DFT results

GGA-PBE run on Hg3SSeTe (No. 156), +0.8% biaxial strain in the (0001) plane finished: strain energy Es = 0.860 meV/atom, average in-plane stress (tensile positive) = 0.564 GPa
GFN1-xTB (tight binding) run on W2MoVS8 (No. 25) finished: electronic density of states near the Fermi level (within about 0.4 eV) = 0.385 states/eV per atom, Voigt–Reuss–Hill shear modulus = 26.15 GPa, modulus of elasticity (Hill average) = 67.29 GPa, Poisson's ratio from the Hill-averaged bulk and shear moduli = 0.287
GGA-PBE run on β-tin Si (I41/amd) finished: volume per atom = 15.4 A^3/atom; vs lab value: Si (Fd-3m): volume = 20.02 Å³/atom (298 K, diffraction)
PET-OMAD-S (machine-learned potential) run on Pb4S3Te (Cm), P1 order with 46% unlike pairs finished: volume per atom = 27.8 A^3/atom
MACE-MPA-0 (machine-learned potential) run on beta-LiAl (Fd-3m) (remark: without LO-TO splitting) finished: highest phonon wavenumber at q = 0 (without LO–TO splitting) = 353 1/cm
PET-OMat-S (machine-learned potential) run on BaFCl (No. 129), -0.5% biaxial strain in the (100) plane finished: volume per atom = 24.2 A^3/atom; vs lab value: unstrained BaFCl (P4/nmm): volume = 23.56 Å³/atom (diffraction)
DFT-LDA run on NbW2Ge3Si3 (No. 107), +2% biaxial strain in the (100) plane finished: electronic density of states near the Fermi level (within about 0.2 eV) = 0.265 states/eV per atom
GGA-PBE run on TiTaO4 (No. 65) finished: mass per unit volume = 7.071 g/cm3, mean nearest-neighbour distance = 2.018 angstrom, lattice parameter a = 6.678 angstrom, b-axis length = 6.814 angstrom, c = 3.022 angstrom, mean bond length between the Ta site and its 6 nearest neighbours = 2.025 angstrom
RPBE run on BaTi3O6 (No. 155) finished: total magnetic moment per atom = 0.20 Bohr magnetons per atom
GGA-PBE run on LuGa2AlO6 (No. 146) finished: volume per atom = 10.6 A^3/atom
PBE0@PBE run on Ba2LaNbO6 (No. 12) finished: calculated electronic band gap = 5.69 eV
CHGNet 0.3.0 (machine-learned potential) run on KScSn2O6 (P4/mmm) (remark: without LO-TO splitting) finished: highest phonon wavenumber at q = 0 (without LO–TO splitting) = 817 1/cm
GGA-PBE run on KScZr2O6 (No. 25) finished: electron effective mass = 2.80 m_0
revTPSS run on hexagonal iron(II) telluride (No. 194) finished: total magnetic moment per atom = 1.02 Bohr magnetons per atom
GGA-PBE run on V12AlSn3 (No. 47), +0.75% biaxial strain in the (100) plane finished: calculated electronic band gap = 0.00 eV
DFT-LDA run on CoAgAl2 (P4/mmm), -1.2% biaxial strain in the (001) plane finished: volume per atom = 13.2 A^3/atom
GGA-PBE run on aluminum nitride (AlN) (No. 194), started as NiAs type finished: lowest optical-branch frequency at the BZ center (negative for an imaginary mode) = 183.1 1/cm, mean clamped-ion dielectric constant = 5.325, zero-frequency electronic refractive index (directional average) = 2.308, ne − no = 0.041; vs lab value: AlN (P63mc): electronic permittivity = 4.6; AlN (phase not stated): refractive index = 2.2 (visible light)
r2SCANh run on Cs2SnClI5 (No. 107) finished: calculated electronic band gap = 1.21 eV
rSCAN run on fct CoPt, spins alternating (001) planes finished: total magnetic moment per atom = 0.00 Bohr magnetons per atom; vs lab value: CoPt (P4/mmm): net moment = 1.2 μB/atom
GGA-PBEsol run on SnSiO4 (No. 5) finished: electron effective mass = 0.64 m_0
PW91 run on NiFe (No. 166), +1% uniaxial strain along [0001] finished: total magnetic moment per atom = 1.55 Bohr magnetons per atom; vs lab value: unstrained Fe0.5Ni0.5 (alloy, Fm-3m): saturation moment per atom = 1.65 μB (magnetisation)
PET-OMat-S (machine-learned potential) run on Zr6MnTe2 (No. 189), +3% biaxial strain in the (10-10) plane finished: strain energy Es = 16.54 meV/atom, average in-plane stress (tensile positive) = 3.942 GPa
RPBE run on germanium monotelluride (GeTe), free-standing 2D crystal, +1.5% biaxial strain in its plane finished: reciprocal of the direction-averaged inverse hole effective mass = 0.302 m_0, strain energy Es = 2.101 meV/atom, average in-plane stress (tensile positive) = 0.536 N/m
GGA-PBE run on LaFe10Ga3 (No. 42) finished: formation energy from the elements = -0.13 eV per atom